Simulation summary

We ran vdW-DF-C09 on S_i⁰ in trigonal BeCdZn2S4 [P3m1, no. 156] (32-atom supercell, elemental reference states) (remark: doubtful: it includes the strain energy of another functional's geometry) and found that its formation enthalpy is 1.07 eV.

When Cd_In in trigonal ScCu2InO4 [P-3m1, no. 164] (biaxial ε∥ = -1% on (0001), doping level 1/4) is calculated with SevenNet-0+D3(BJ) (machine-learned potential), the energy of substitution is 1.61 eV.

When V_F⁰ (next to 3 H) in rhombohedral KH3F4 [R-3c, no. 167] (periodic cell with 32 atoms) is calculated with PW91, the M_tot per cell is 1 Bohr magnetons and the maximum site-projected spin moment is 0.193 Bohr magnetons.

When rhombohedral Zr3Ta2C5 [R-3m, no. 166] is calculated with DFT (PBE), the elastic modulus C33 is 490.7 GPa, the elastic modulus C44 is 208.1 GPa, the ν_VRH is 0.206, the polycrystalline longitudinal elastic wave velocity vl is 7.394 km/s, the S-wave velocity of the polycrystalline material is 4.497 km/s and the Debye temperature (elastic) is 642.0 K.

We ran DFT-LDA on orthorhombic NbWMo(100) [Fmm2, no. 42] (8.0 Å thick film) (remark: doubtful: it includes the strain energy of another functional's geometry) and found that its surface formation energy is 3.85 J m-2.

When Ti_Sn (site 2 of 3) in trigonal SnGe [P3m1, no. 156] (sublattice concentration 1/12) is calculated with DFT (PBEsol), the unit cell dimension a is 4.236 Å, the c is 10.84 Å, the average distance from the impurity site to the 4 nearest atoms is 2.624 Å and the volumetric strain based on volume per atom is -2.574 %.

When a (10-10) film of SiO2 (about 7 Å thick, with S for the outermost O) is calculated with HSE06@PBE, the calculated bandgap energy is 2.63 eV.

We ran DFT (r2SCAN) on V_Ba⁰ in cubic perovskite BaMoO3 (40-atom supercell, elemental reference states) (remark: doubtful: the cell's symmetry or starting geometry may have kept it from a lower structure) and found that its formation enthalpy is 4.04 eV.

When trigonal Hf2CrN3(10-10) [P-3m1, no. 164] (8.2 Å thick film) is calculated with DFT (PBE), the vacuum work function is 3.78 eV.

We ran r2SCAN+rVV10 on Nb_Ti (site 1 of 2) in orthorhombic HfZrTi2O8 [Imm2, no. 44] (sublattice concentration 1/6) (remark: doubtful: it includes the strain energy of another functional's geometry) and found that its energy of substitution is 2.20 eV.

We ran DFT (PBEsol) on trigonal PbSiGe2(11-20) [P3m1, no. 156] (4.2 Å thick film) and found that its IP is 4.86 eV.

When the (100) surface of ε-Ti2N [P42/mnm] (9.8 Å film) is calculated with DFT (PBEsol), the mean density of states in a window of roughly ±0.2 eV centred on EF is 1.050 states/eV per atom.

We ran DFT (r2SCAN) on trigonal MgSiN2(11-20) [P3m1, no. 156] (6.2 Å thick film) and found that its IP is 5.10 eV.

We ran DFT (PBE) on rutile-type ZrO2 and found that its unit cell dimension a is 4.903 Å and its c is 3.266 Å.

We ran DFT (PBEsol) on Ti_La in monoclinic Ba2LaNbO6 [C2/m, no. 12] (sublattice concentration 1/4) (remark: doubtful: the moment doesn't fit the electron count, so bands are partly filled on this k-mesh) and found that its calculated maximum gap around the Fermi energy is 2.576 eV and its calculated HOMO-LUMO energy gap ΔEHL is 0.000 eV.

When monoclinic Cd3HgTe4(010) [Cm, no. 8] (9.2 Å thick film) is calculated with DFT (PBEsol), the electron affinity is 3.94 eV.

We ran DFT (r2SCAN) on Ru substituting for Co in RhCo [P-6m2] (1 in 18) and found that its mean density of states in a window of roughly ±0.4 eV centred on EF is 0.877 states/eV per atom, its DOS spin polarization near EF is -31.67 %, its M_tot per cell is 45.82 Bohr magnetons and its maximum site-projected spin moment is 2.193 Bohr magnetons.

We ran PET-OMAD-S (machine-learned potential) on ScGaN2 [Fd-3m] and found that its E_form is -1.11 eV per atom.

When the (001) surface of MnP-type NiSi [Pnma] (13.8 Å film) is calculated with revPBE (remark: doubtful: it includes the strain energy of another functional's geometry), the surface formation energy is 1.76 J m-2.

When V_Se⁰ in a sheet of WSeTe (periodic cell with 36 atoms) is calculated with DFT (PBEsol), the electron affinity is 3.79 eV.

When a 2D slab of rhombohedral BiSbSeTe2 [R3m, no. 160] (2-layer-thick film) is calculated with HSE06@PBE (remark: doubtful), the IP is 4.91 eV.

When a 2D slab of orthorhombic SnMoS4 [Pmmn, no. 59] (layer count 1) is calculated with PBE+D3(BJ), the cleavage energy Ecl is 0.45 J m-2.

We ran DFT (r2SCAN) on cubic AlIn3Sb4 [P-43m, no. 215] and found that its volumetric mass density is 5.292 g/cm^3, its average nearest-neighbor distance is 2.749 Å, its unit cell dimension a is 6.458 Å, its mean bond length at the In site for 4-fold coordination is 2.830 Å and its mean bond length at the Al site for 4-fold coordination is 2.701 Å.

When a (010) film of Ba2GeSi (about 8 Å thick (on the ordered crystal's own axes), with Pb for the outermost Si) is calculated with PBE+D3(BJ), the calculated bandgap energy is 0.00 eV.

We ran HSE06@PBE on the (0001) surface of rhombohedral YOF [R-3m] (18.8 Å film) and found that its calculated min. direct gap is 6.610 eV. When bulk YOF (R-3m) is measured, the band gap is 7.2 eV (powder).

When As_N in cubic Al3InN4 [P-43m, no. 215] (sublattice concentration 1/16) is calculated with HSE06@PBE, the calculated maximum gap around the Fermi energy is 1.971 eV and the calculated HOMO-LUMO energy gap ΔEHL is 1.971 eV.

We ran MACE-MPA-0 (machine-learned potential) on the (101) surface of Hf2Ge [I4/mcm] (4.1 Å film) and found that its surface formation energy is 1.78 J m-2.

When Cl_S in a sheet of GeSSe (sublattice concentration 1/12) is calculated with DFT (PBEsol) (remark: doubtful), the energy of substitution is -1.14 eV.

We ran DFT (PBEsol) on tetragonal Fe2CoNi(110) [P4/mmm, no. 123] (4.1 Å thick film) and found that its surface formation energy is 2.25 J m-2.

When the (0001) surface of Fe2Ni [P-3m1] (7.2 Å film) is calculated with MEAM (force field), the surface formation energy is 2.30 J m-2.

When the (001) surface of Pt [Fm-3m] (3.9 Å film) is calculated with DFT (PBEsol), the vacuum work function is 5.84 eV. In the lab, Pt (Fm-3m) shows a work function of 5.32 eV (Richardson plot, thermionic emission).

When CuPt-ordered Ga2PAs(11-20) (5.9 Å thick film) is calculated with DFT (r2SCAN), the IP is 5.39 eV.